Computed values

Calculations on Ba1 Bi2 O4 (R-3m, no. 166) with MACE-MPA-0+D3(BJ) (machine-learned potential) yield an E_form of -1.84 eV per atom.
With r2SCAN-L, we obtain for Nb3Ta5 (P4/mmm) (remark: doubtful: it includes the strain energy of another functional's geometry) an E_form of 0.00 eV per atom.
Calculations on Mo1 Pd3 Si2 (P4/mmm, no. 123) with GGA-PBEsol yield an E_form of -0.25 eV per atom.
With r2SCAN+D3(BJ), we obtain for S2 Si1 (Pa-3, no. 205) an E_form of -0.32 eV per atom. Experimentally, S2 Si1 (Ibam) has a formation enthalpy of -250 kJ/mol (298 K, thermochemical tables).
With MS1, we obtain for As2 In3 N1 (P3m1, no. 156) (remark: doubtful: it includes the strain energy of another functional's geometry) an E_form of 0.07 eV per atom.
Calculations on ordered PbGe0.5Si0.5 (R3m, no. 160) with HSE06 hybrid DFT (remark: doubtful: it includes the strain energy of another functional's geometry) yield an E_form of 0.36 eV per atom.
With r2SCAN meta-GGA, we obtain for La1 Li2 S1 Sb1 Te3 (Pm, no. 6) an E_form of -1.15 eV per atom.
Calculations on Cr1 F6 Pb1 (R-3m, no. 166) with mBEEF yield an E_form of -2.60 eV per atom.